Simulation summary

CaInI3 (Cmcm), (001) surface plane / r2SCAN+rVV10 / surface energy γ 0.24 J m-2
Zr5Al3C (P6_3/mcm) / DFT-r2SCAN / E_form of the lowest-energy stoichiometric antisite pair 1.53 eV
beta-GaSe (P63/mmc) / the Wannier-Mott model (on r2SCAN's masses and permittivity) (remark: by the Wannier-Mott model) / calculated excitonic binding energy entering the optical bandgap 0.03 eV
HfGeO4 (I41/a), pH: 7 / a Pourbaix diagram (r2SCAN, with tabulated energies of ions and oxides) / thermodynamic driving force for aqueous decomposition at pH 7 and a potential of 1.23 V 0.00 eV atom⁻¹ / dissolved plus gaseous atom fraction on an O- and H-free basis (pH = 7, E = 1.23 V) 0.00 % / Pilling–Bedworth ratio for the O-containing solids formed at pH 7 and 1.23 V 0.0
CsInI2 (P2_1/m), neutral vacancy on the I sublattice / r2SCAN+rVV10 / change in net magnetic moment per vacancy 1 Bohr magnetons
LaAsO3 (P2_1/c), (110) surface plane / r2SCAN+rVV10 (remark: the crystal distorts in a learned potential) / E_vac − E_VBM (semilocal DFT) 5.48 eV / depth of the conduction band minimum below the vacuum level in semilocal DFT 1.60 eV
HgBeSe2 (Pna2_1) / r2SCAN+rVV10 / net magnetization 0.00 μB/atom
Ti3TaAl2C2 (P3m1) / r2SCAN+rVV10 / net magnetization 0.00 μB/atom
Ca4ZnO5 (I4) / r2SCAN+rVV10 / E_form -2.90 eV atom⁻¹
Mg2ZnTe3 (Cc), neutral Zn vacancy / DFT-r2SCAN / change in net magnetic moment per vacancy 2 Bohr magnetons
Tb3P2S (Immm) / r2SCAN+rVV10 / particle elongation (Gibbs–Wulff construction) 1 / Wulff shape flatness 1.003 / average surface energy of the equilibrium crystal shape 0.99 J m-2 / formation energy of a 5 nm nanoparticle -1.914 eV atom⁻¹ / Wulff shape sphericity Ψ 0.81
Li2RuO3 (C2/m), face: (1 3 1) / r2SCAN, with faces that a learned potential relaxed and DFT didn't / 5 nm particle formation energy from slabs optimized with a machine learning potential rather than DFT -1.623 eV atom⁻¹
Ni5Cu7 (Cmmm) / DFT-r2SCAN (remark: the magnetic order is undecided) / maximum atomic magnetic moment μ_max 0.59 Bohr magnetons / saturation magnetic polarisation J_s 0.20 T / absolute DOS spin polarization at E_F 49 % / FM stabilisation energy against the most favourable competing order 2 meV per magnetic atom
Hf3TlC2 (P63/mmc) / r2SCAN+rVV10 / mean atomic volume 15.8 Å3/atom
SrSn3Se4 (Pm) / r2SCAN+rVV10 / net magnetization 0.00 μB/atom
MgGeP2 (I-42d) / DFT-HSE06 / E_form -0.39 eV atom⁻¹
Ru3Rh4 (I4/mmm) / DFT-r2SCAN / incompressibility 304 GPa
ZrTi12Sn3O32 (C2), (11-1) surface plane / DFT-r2SCAN / surface energy γ 1.27 J m-2
Pt3B (P6/mmm), (10-10) surface plane / DFT-r2SCAN / surface energy γ 1.32 J m-2
Y3Pd2In3 (P-62m), (10-10) surface plane / DFT-r2SCAN / surface energy γ 1.16 J m-2
HfRh4In3 (I4/mmm) / r2SCAN+rVV10 / incompressibility 186 GPa
ScInO3 (R-3) / G0W0 from r2SCAN (with r2SCAN's spin-orbit coupling added) / calculated spin-orbit-corrected G0W0 minimum direct gap 5.55 eV / lowest direct bandgap relative to the fundamental bandgap (one-shot GW with spin-orbit interaction) 0.20 eV
Na2SrMnV2O8 (P21/c), interstitial Si / r2SCAN+U (remark: with one V atom pushed out of its site) / relaxation volume of one Si interstitial 8.9 Å^3
Ag2SiS3 (Cmc2_1) / r2SCAN+rVV10 / incompressibility 58 GPa